At the revTPSS level, Co1 Ni4 (I4/m) shows a net spin moment of 0.9 μ_B/atom.

At the DFT-r2SCAN level, Al2 Mn1 Ni1 (P4/mmm) shows a net spin moment of 0.7 μ_B/atom. When Ni0.5Mn0.5Al (alloy, Pm-3m) is measured, the saturation moment per atom is 0.385 μB (4 K, vibrating sample magnetometry).

According to DFT-PBEsol, Cu3 Ir1 Ni1 Pt1 (P3m1) (2/2 SL) has a net spin moment of 0.1 μ_B/atom.

At the RPBE level, MnCoSi (P63/mmc) shows a net spin moment of 0.8 μ_B/atom.

According to DFT-r2SCAN, MnFeC2O6 (R32) (2 + 2 superlattice) (remark: not the ground state) has a net spin moment of 0.9 μ_B/atom.

According to DFT-PBE, Cd2 Mn1 Ni1 O4 (P3m1) (2/2 SL) (remark: not the ground state) has a net spin moment of 0.8 μ_B/atom.

At the PBEsol+U level, Cr1 F2 Mn1 N2 (Cmm2) (2/2 SL) shows a net spin moment of 0.8 μ_B/atom.

According to DFT-r2SCAN, Co1 Ir1 Ru1 (P3m1) (remark: doubtful) has a net spin moment of 0.7 μ_B/atom.

At the r²SCAN+rVV10 level, an isolated sheet of Cl1 Cr1 P1 (two monolayers stacked with a 180° twist, phosphorus above chromium) shows a net spin moment of 0.7 μ_B/atom.

At the HSEsol level, double perovskite Ba2MnWO6 (Fm-3m) shows a net spin moment of 0.5 μ_B/atom.

According to DFT (LDA), Mo1 S1 Se2 Te1 V1 (P3m1) (2/2 SL) has a net spin moment of 0.1 μ_B/atom.

At the r²SCAN+rVV10 level, CoPtNi2Cu2 (P3m1) (1 + 1 superlattice) shows a net spin moment of 0.5 μ_B/atom.

At the r²SCAN+rVV10 level, L12 Ni$_3$Ga shows a net spin moment of 0.2 μ_B/atom. When Ni3Ga (Pm-3m) is measured, the saturation moment per atom is 0.029 μB (doped with 0.1 at.% Fe; printed per Fe atom, magnetization).

According to r²SCAN+rVV10, Co1 Fe6 Mn1 (Amm2) has a net spin moment of 2.3 μ_B/atom.

According to DFT-HSE06, S1 Se1 Te2 V2 (P3m1) has a net spin moment of 0.3 μ_B/atom.

At the WC level, Ag1 Au1 Co4 Zn2 (P2/m) (1/1 SL) shows a net spin moment of 0.7 μ_B/atom.

At the DFT-PBE level, C1 Cr1 Fe1 N1 (P3m1) (1/1 SL) shows a net spin moment of 0.6 μ_B/atom.

At the DFT-r2SCAN level, an isolated sheet of MnS$_2$ (manganese disulfide) (2L, parallel, top-layer S over bottom-layer Mn) shows a net spin moment of 1.0 μ_B/atom.

At the DFT-PBEsol level, Fe3Ni (P4/mmm) shows a net spin moment of 2.1 μ_B/atom.

At the DFT-PBE level, Co1 Fe2 Ni2 Pd2 Pt1 (Pmmm) (2/2 SL) shows a net spin moment of 1.3 μ_B/atom.

According to DFT-r2SCAN, Mn3 Pb2 V3 (P$\bar{6}$m2) (remark: doubtful) has a net spin moment of 0.4 μ_B/atom.

According to DFT (LDA), CrS2 (I-42d) has a net spin moment of 0.7 μ_B/atom.

At the r²SCAN+rVV10 level, Co3 Ni1 (Imm2) shows a net spin moment of 1.5 μ_B/atom.

At the SCAN level, B4 Fe2 Ni1 Pt1 (Pm) (1/1 SL) shows a net spin moment of 0.4 μ_B/atom.

At the DFT-PBE level, Cd1 Mn1 O2 (P3m1) (remark: not the ground state) shows a net spin moment of 1.2 μ_B/atom.

At the DFT-PBEsol level, Fe1 Li4 O4 Zn1 (P$\bar{3}$m1) (1/1 SL) (remark: doubtful) shows a net spin moment of 0.4 μ_B/atom.

According to SCAN, B4 Co1 Fe1 Ni2 (Pmm2) (1/1 SL) has a net spin moment of 0.2 μ_B/atom.

At the DFT (LDA) level, an isolated sheet of VTe$_2$ (vanadium ditelluride) shows a net spin moment of 0.3 μ_B/atom.

At the HSE03 level, an isolated sheet of CoO$_2$ (cobalt dioxide) shows a net spin moment of 0.3 μ_B/atom.

At the PBE+D3(BJ) level, VMoSSeTe2 (P3m1) (2 + 2 superlattice) shows a net spin moment of 0.1 μ_B/atom.

At the BLYP level, Co1 Mn1 Ni1 Pt1 (Pmmm) shows a net spin moment of 1.5 μ_B/atom.

According to optB86b-vdW+U, K2Cu2MnCdS4 (P-4m2) (1 + 1 superlattice) has a net spin moment of 0.5 μ_B/atom.